Formula	Symmetry	Theory	Remark	E_form [eV atom⁻¹]	lab value
stannite-type copper zinc tin sulfide	-	DFT (LDA)	-	-0.57	Cu2ZnSnS4 (I-4): formation enthalpy = -468 kJ/mol (at 298 K, by reaction calorimetry from simple sulphides)
TiMoS3Se	#156	DFT (LDA)	-	-1.25	-
niobium(V) oxide	#139	DFT-PBEsol	-	-2.59	Nb2O5 (phase not stated): formation enthalpy = -454 kcal/mol, or -2.81 eV/atom (298 K)
MoNbSe4	#187	vdW-DF-cx	doubtful: it includes the strain energy of another functional's geometry	-0.78	-